First-principles data

[r2SCAN] Hf3GeO8 (space group #215): V/N = 10.5 Å³ per atom
[PET-OMat-S (machine-learned potential)] LiIr2Y2 (space group #71): V/N = 19.9 Å³ per atom
[GFN1-xTB (tight binding)] AlB3N4 (space group #115), +3.6% biaxial strain parallel to (001): V/N = 7.5 Å³ per atom
[HSE06] RbF2 (space group #139), uniaxial strain ∥ [100]: +3%: V/N = 19.9 Å³ per atom
[r2SCAN] CuRhZr4 (space group #65): V/N = 19.3 Å³ per atom
[SevenNet-0 (machine-learned potential)] PdCa2 (space group #139): V/N = 28.7 Å³ per atom
[vdW-DF-cx] Pt5In (space group P-62m), -0.8% biaxial strain in the (0001) plane: V/N = 15.7 Å³ per atom
[LAK] cubic ruthenium ditelluride, pressure: 3 GPa: V/N = 22.9 Å³ per atom; vs lab value: RuTe2 (Pa-3) at ambient pressure: volume = 21.75 Å³/atom (diffraction)
[r2SCAN] ZrNi2Zn3 (space group P6/mmm): V/N = 14.0 Å³ per atom
[LDA] TiRuNiAl (space group F-43m): V/N = 12.8 Å³ per atom
[vdW-DF3-opt1] Hf4S7Te (space group #6): V/N = 22.9 Å³ per atom
[r2SCAN] diboron trisulfide (space group #36): V/N = 14.4 Å³ per atom; vs lab value: B2S3 (P21/c): volume = 20.04 Å³/atom (diffraction)
[HSE06] InNi2Sb (space group #187): V/N = 17.0 Å³ per atom
[PET-OMAD-S (machine-learned potential)] GaNb2Ta (space group #123): V/N = 16.9 Å³ per atom
[SevenNet-l3i5 (machine-learned potential)] Cd2SiGePSbAs2 (space group #1): V/N = 26.3 Å³ per atom
[PBEsol] PbTi2Zr2P (space group #107): V/N = 18.4 Å³ per atom
[vdW-DF2] Co8B3C (space group #89) (remark: doubtful): V/N = 9.3 Å³ per atom
[PET-MAD-S 1.6 (machine-learned potential)] BaPbWO6 (space group P312): V/N = 16.5 Å³ per atom
[PBEsol] beta-tellurium(VI) oxide: V/N = 11.7 Å³ per atom; vs lab value: volume = 11.35 Å³/atom (diffraction)
[MACE-MPA-0 (machine-learned potential)] CuV2S4 (space group #44), pressure: 5 GPa: V/N = 17.2 Å³ per atom
[mBEEF] In4AuCu (space group #123): V/N = 22.0 Å³ per atom
[TM] InAg2Ca (space group #225): V/N = 20.9 Å³ per atom
[PET-OMat-S (machine-learned potential)] Al4AsP3 (space group #156): V/N = 21.5 Å³ per atom
[PET-OMAD-S (machine-learned potential)] TlKSe3 (space group #36): V/N = 28.0 Å³ per atom
[optB88-vdW] AuIr2 (space group #139): V/N = 15.9 Å³ per atom
[PET-OMat-S (machine-learned potential)] CuPt7 (space group #225): V/N = 15.2 Å³ per atom; vs lab value: volume = 14.77 Å³/atom (diffraction)
[LDA] BaCs2Cl2Br2 (space group #139): V/N = 40.4 Å³ per atom
[HSE06] K2TeBr4I2 (space group #139): V/N = 38.8 Å³ per atom
[r2SCAN-L] TaWCN (space group Pmm2): V/N = 10.7 Å³ per atom
[MACE-MPA-0 (machine-learned potential)] Zr2Sc2O7 (space group #227): V/N = 12.5 Å³ per atom
[r2SCAN+SOC] Ca2PtH4 (space group I4/mmm): V/N = 12.2 Å³ per atom
[HSE06] Sc3Ir3Co3Al2In (space group Imm2): V/N = 14.6 Å³ per atom